Calculated properties

Ag<sub>3</sub>TaSSe<sub>3</sub> (space group R3m), -2.25% biaxial strain in the (0001) plane; DFT (PBEsol); volume: 27.3 Å³ per atom
CdHgZn<sub>2</sub>Te<sub>4</sub> (space group R3m); SOGGA; formation energy: -0.27 eV per atom
SrTiP2O8 (space group C2/m); DFT (PBEsol); formation energy: -2.79 eV per atom
AlCu (space group P6/mmm), -2.4% uniaxial strain along [1-100]; r²SCAN+D4; volume: 14.6 Å³ per atom [measured: unstrained AlCu (C2/m): volume 14.03 Å³/atom (diffraction)]
TiNbCo<sub>6</sub> (space group P4/mmm); r²SCAN+rVV10 (remark: doubtful); formation energy: -0.07 eV per atom
strontium scandate (space group Pnma); HSE06 hybrid DFT; volume: 12.4 Å³ per atom
CoCu2In (space group P4/mmm), on the lattice of PdCu2In; HSE06 hybrid DFT; density of states within about 0.2 eV of the Fermi level: 0.253 states/eV per atom; spin polarisation near the Fermi level: -8.53 %; largest spin moment on one atom: 2.045 μB
K<sub>3</sub>NbSeTe<sub>3</sub> (space group R3m); r²SCAN+D3(BJ); calculated band gap: 1.32 eV
aluminum niobate (space group F-43m); vdW-DF3-opt1 (remark: without LO-TO splitting); highest zone-center phonon frequency: 1027 cm⁻¹
Rb2CdI3Cl (space group Immm); HSE06 hybrid DFT; calculated smallest direct gap: 3.034 eV
Pb<sub>3</sub>Ge<sub>2</sub>Sn (space group Imm2); DFT (PBEsol); volume: 33.6 Å³ per atom
LiNbO3-type zinc metatitanate, -4.5% uniaxial strain along [0001], other dimensions held; HSE06 hybrid DFT; calculated smallest direct gap: 4.670 eV [measured: unstrained ZnTiO3 (R-3): band gap 3.06 eV]